Within LDA+SOC, W<sub>2</sub>TaAl (P4<sub>2</sub>/mmc) is found to have a V/N of 15 Å³/atom. Within PET-OMAD-S (machine-learned potential), In<sub>2</sub>Al<sub>4</sub>P<sub>5</sub>As (P3m1) is found to have a V/N of 22 Å³/atom. MgCd5S3Se3 (P3m1) was studied in DFT (r2SCAN), where its V/N equals 27 Å³/atom. Pd<sub>6</sub>GeSi<sub>2</sub> (P-6) was studied in AM05, where its V/N equals 14 Å³/atom. Sc<sub>4</sub>TiVNi<sub>6</sub> (C2/m) (P = 5 GPa) was studied in DFT (PBEsol), where its V/N equals 14 Å³/atom. ZnAl<sub>4</sub>As<sub>4</sub>S (R3m) was studied in DFT (PBEsol), where its V/N equals 22 Å³/atom. Within GFN1-xTB (tight binding), Ga5AlN6 (Cmmm) (-2% biaxial strain in the (001) plane) is found to have a V/N of 11 Å³/atom. Within DFT-LDA, TlSnSe<sub>3</sub> (P-31m) is found to have a V/N of 27 Å³/atom. Within DFT (PBEsol), SrAu<sub>2</sub> (Fd-3m) is found to have a V/N of 22 Å³/atom. As measured, SrAu2 (Imma) has a volume of 24.15 Å³/atom (diffraction). Within PET-OMat-S (machine-learned potential), AgTlI<sub>2</sub> (I4/mcm) (P = 2 GPa) is found to have a V/N of 32 Å³/atom. In the lab, AgTlI2 (I4/mcm) at ambient pressure shows a volume of 33.30 Å³/atom (diffraction). CaLaIrGa (Amm2) was studied in MS1, where its V/N equals 25 Å³/atom. Within rev-vdW-DF2, C38-type MnAlGe ((110)-plane biaxial strain: -1%) is found to have a V/N of 15 Å³/atom. Measurements on unstrained MnAlGe (P4/nmm) find a volume of 15.15 Å³/atom (diffraction).